DFT results

monoclinic ordered Hf0.5Zr0.5O2 [Pc] by HSE06@PBE => calculated lowest direct band-gap energy E_dir 6.193 eV
Pb2ZrTiO6 [I4mm] by LAK => calculated lowest direct band-gap energy E_dir 3.228 eV
hexagonal Li-Bi compound Li3Bi [P63/mmc] by GW (G0W0@PBEsol) => calculated lowest direct band-gap energy E_dir 1.436 eV
h-BN, +1.2% (0001) biaxial strain by PBE0@PBE => calculated lowest direct band-gap energy E_dir 5.461 eV; vs experiment: BN (hexagonal (layered), P63/mmc): smallest direct gap = 6.42 eV (film, 300 K, photocurrent excitation spectroscopy)